1. trigonal Hf4ZrS10 (space group No. 164), Sn_Hf defect (site 2 of 2), 1 of 12 replaced: HSE06+D3(BJ) calculated widest gap near the Fermi level 1.241 eV, calculated gap between filled and empty levels 1.241 eV
2. orthorhombic Ga5AlP6 (space group No. 25), Se_P defect (site 1 of 4), 1 of 12 replaced: r²SCAN calculated widest gap near the Fermi level 1.534 eV, calculated gap between filled and empty levels 0.000 eV
3. monoclinic BiSb3Se6 (space group No. 11), Cl_Se defect (site 4 of 6), 1 of 24 replaced: HSE06 calculated widest gap near the Fermi level 0.808 eV, calculated gap between filled and empty levels 0.000 eV
4. tetragonal Fr2PdF4 (space group No. 123): HSE06 calculated widest gap near the Fermi level 4.216 eV, calculated gap between filled and empty levels 4.216 eV
5. Ga4BP5 (space group I-4m2): HSE06 calculated widest gap near the Fermi level 1.395 eV, calculated gap between filled and empty levels 1.395 eV
6. Sn2TiO4 (space group P42/mbc): AM05+U+SOC calculated widest gap near the Fermi level 1.281 eV, calculated gap between filled and empty levels 1.281 eV; vs experiment: band gap = 1.5 eV (powder, surface photovoltage spectroscopy)
7. monoclinic Be2La2O5 (space group No. 15): HSE06 calculated widest gap near the Fermi level 5.746 eV, calculated gap between filled and empty levels 5.746 eV
8. ZrTi2GeO8 (space group Cm), neutral Ti interstitial, 36-atom cell: HSE06 calculated widest gap near the Fermi level 2.092 eV, calculated gap between filled and empty levels 1.030 eV
9. n = 2 Ruddlesden–Popper Sr3Ti2O7: B1WC calculated widest gap near the Fermi level 3.246 eV, calculated gap between filled and empty levels 3.246 eV; vs experiment: band gap = 3.44 eV (powder, 295 K, diffuse reflectance)
10. InGaAs2 (space group P-4m2), neutral In-on-Ga antisite, 32-atom cell: GW (G0W0 from HSE06) calculated widest gap near the Fermi level 0.833 eV, calculated gap between filled and empty levels 0.833 eV; vs experiment: Ga0.5In0.5As (alloy): band gap = 0.8 eV (polycrystal, 100 K, direct, n = 5e16 to 2.5e18 cm-3, photoconductivity)
11. Ba2PbB6O12 (space group R-3), neutral O vacancy (next to 2 B), 42-atom cell: r²SCAN calculated widest gap near the Fermi level 3.826 eV, calculated gap between filled and empty levels 3.826 eV
12. orthorhombic SnGe5Si2 (space group No. 38): HSE06 calculated widest gap near the Fermi level 0.330 eV, calculated gap between filled and empty levels 0.330 eV
13. rhombohedral MgPb3Se2Te2 (space group No. 160), Te_Pb^× defect (site 2 of 3), 32-atom supercell: HISS calculated widest gap near the Fermi level 0.959 eV, calculated gap between filled and empty levels 0.959 eV
14. trigonal manganese(II) fluorosulfate (space group No. 147): GAM calculated widest gap near the Fermi level 3.965 eV, calculated gap between filled and empty levels 3.965 eV
15. orthorhombic Mo2STe3 (space group No. 25): HSE06 calculated widest gap near the Fermi level 0.793 eV, calculated gap between filled and empty levels 0.793 eV
16. orthorhombic YCuO3 (space group No. 57), N_O defect (next to 2 Cu), 1 of 24 replaced: TM calculated widest gap near the Fermi level 0.917 eV, calculated gap between filled and empty levels 0.917 eV
17. monoclinic AgNCO (space group No. 11): HSE06+D3(BJ) calculated widest gap near the Fermi level 3.225 eV, calculated gap between filled and empty levels 3.225 eV
18. monoclinic ZnSnGe2O7 (space group No. 5), Al_Sn defect, 1 of 4 replaced: HISS calculated widest gap near the Fermi level 4.389 eV, calculated gap between filled and empty levels 0.534 eV, net spin moment of the cell 1 μB, largest spin moment on one atom 0.260 μB
19. trigonal WMoS2Se2 (space group No. 156), Sb_Se defect (next to 3 Mo), 1 of 8 replaced: LDA calculated widest gap near the Fermi level 0.748 eV, calculated gap between filled and empty levels 0.000 eV; vs experiment: WMoS2Se2 (alloy, P63/mmc): optical gap = 1.74 eV (nanostructure, UV-Vis absorbance)
20. tetragonal MgHgSi2P4 (space group No. 82), Ag_Mg defect, 1 of 8 replaced: vdW-DF2 calculated widest gap near the Fermi level 1.293 eV, calculated gap between filled and empty levels 0.000 eV
21. triclinic CdHgZnSe3 (space group No. 1), In_Hg defect (site 2 of 2), 1 of 4 replaced: r²SCAN calculated widest gap near the Fermi level 0.489 eV, calculated gap between filled and empty levels 0.000 eV
22. orthorhombic In3Al3P2As4 (space group No. 21), Al_In^× defect (next to 2 As and 2 P), 24-atom supercell: HSE06 calculated widest gap near the Fermi level 1.946 eV, calculated gap between filled and empty levels 1.946 eV
23. tetragonal indium monotelluride: B1WC (remark: doubtful) calculated widest gap near the Fermi level 0.630 eV, calculated gap between filled and empty levels 0.630 eV; vs experiment: band gap = 0.4 eV (tetragonal TlSe-type, 77 K, scanning tunnelling spectroscopy)
24. rhombohedral SrB2MnO6 (space group No. 148), V_B^× defect, 40-atom supercell: r²SCAN (remark: doubtful) calculated widest gap near the Fermi level 0.976 eV, calculated gap between filled and empty levels 0.665 eV